Simulation summary

With the Hubbard-I limit (on PBEsol, with multiplets scaled to measurement), we obtain for samarium gold germanide (SmAu2Ge2) (No. 139) an unoccupied 4f state energy measured from the Fermi energy of 0.51 eV and a Ln valence from DFT+Hubbard-I of 3.
Calculations on cesium potassium gold sulfide (CsKAu2S4) (No. 83) with r²SCAN yield a formation energy of -0.70 eV per atom.
With GGA-PBE, we obtain for CsRbPt (P63/mmc) a calculated Eg^dir of 1.44 eV.
With r²SCAN, we obtain for Rb3AlO3 (C2/m) a r2SCAN high-frequency relative permittivity of 2.77.
With r²SCAN, we obtain for lithium magnesium gallium fluoride (LiMgGaF6) (No. 163) a bulk modulus B of 97 GPa.
Calculations on CrB3Se6 (P63/m) with r²SCAN yield a largest site-resolved magnetic moment of 2.99 μB, a μ_0M_s of 0.15 T and an energy gain of the FM state over the most stable alternative spin configuration of 1 meV per magnetic atom.
Calculations on strontium iron hydride (Sr2FeH6) (No. 225) with r²SCAN yield a D_calc of 3.88 g/cc, an E_hull (compound itself excluded from the hull) of -140 meV atom⁻¹ and a cohesive energy (E_coh) of 3.05 eV per atom.
Calculations on Na3Li4Cu2Cl11 (P-1) (compare: mixture) with RPBE against the same mixture yield a RPBE reaction energy for formation from the competing phases of 25 meV atom⁻¹.
With r²SCAN, we obtain for WO2Cl (No. 12) a volume per atom of 18.1 A^3/atom.
With r²SCAN, we obtain for CsAlO2 (P2/m) a formation energy of -2.71 eV per atom.
Calculations on TbMnSi2 (Cmcm) with GGA-PBE yield a volume per atom of 16.9 A^3/atom.
Calculations on mercury zinc iron sulfide (HgZn2FeS4) (No. 115) with r²SCAN yield a largest site-resolved magnetic moment of 3.24 μB, a μ_0M_s of 0.00 T and an energy gain of the FM state over the most stable alternative spin configuration of -120 meV per magnetic atom.
With GGA-PBE, we obtain for lithium zinc boride (Li2ZnB2) (No. 187) a volume per atom of 12.0 A^3/atom.
Calculations on thallium iridium selenide (TlIrSe2) (No. 166) with r²SCAN yield a formation energy of -0.36 eV per atom.
With r2SCAN+D3, we obtain for (SBrF2)(BF4) (No. 8) a volume per atom of 16.1 A^3/atom.
With GGA-PBEsol, we obtain for intermetallic LaThAl2 (No. 59) a calculated band-gap energy of 0.00 eV.
With HSE, we obtain for lithium monoarsenide (LiAs) (No. 14) a calculated band-gap energy of 0.99 eV.
Calculations on lanthanum platinum antimonide (LaPtSb) (No. 129) with GGA-PBE yield a magnetic moment of 0.00 Bohr magnetons per atom.
With r2SCAN+rVV10, we obtain for copper oxysulfate (Cu2O(SO4)) (No. 12) a volume per atom of 11.7 A^3/atom. Experiment gives it a volume of 11.94 Å³/atom (diffraction).
With r²SCAN, we obtain for Mo2FeB (Cmcm) a largest site-resolved magnetic moment of 2.71 μB, a μ_0M_s of 0.00 T, an absolute DOS spin polarization at EF of 0.0 % and an energy gain of the FM state over the most stable alternative spin configuration of -96 meV per magnetic atom.
Calculations on silver gallium iodide (AgGaI4) (No. 112) with HSE yield a calculated Eg^dir of 3.39 eV.
With r2SCAN+rVV10, we obtain for rhenium manganese hydride (ReMn3H6) (No. 166) a largest site-resolved magnetic moment of 3.76 μB, a μ_0M_s of 0.00 T and an energy gain of the FM state over the most stable alternative spin configuration of -356.4 meV per magnetic atom.
With r2SCANh, we obtain for RbLiLu2O4 (Amm2) a calculated band-gap energy of 4.84 eV.
Calculations on barium strontium cobalt oxide (Ba3SrCo4O12) (No. 25) with r2SCAN+U yield a calculated Eg^dir of 1.56 eV.
With r2SCAN+U, we obtain for Rb3CrO(CO3)2 (No. 65) a magnetic moment of 0.00 Bohr magnetons per atom.
With r2SCAN+rVV10, we obtain for potassium lithium sulfide (KLiS) (No. 129) a volume per atom of 21.2 A^3/atom.
With r2SCAN+rVV10, we obtain for potassium manganese tin arsenide (K2Mn3SnAs4) (No. 8) a largest site-resolved magnetic moment of 3.97 μB, a μ_0M_s of 0.00 T and an energy gain of the FM state over the most stable alternative spin configuration of -350 meV per magnetic atom.
Calculations on DySF (Pnma) with GGA-PBE (remark: 4f levels left out) yield a calculated band-gap energy of 2.47 eV.
With r²SCAN, we obtain for Sr2YCu2NbO8 (No. 123) a volume per atom of 12.5 A^3/atom.
Calculations on titanium niobium hydride (TiNbH6) (No. 200) with r²SCAN yield a formation energy of -0.12 eV per atom.
With r²SCAN, we obtain for Tl2CdSnSe4 (I-42m) a volume per atom of 28.9 A^3/atom.
Calculations on LuAlCl6 (C2/c) with r2SCAN+rVV10 yield a formation energy of -2.19 eV per atom.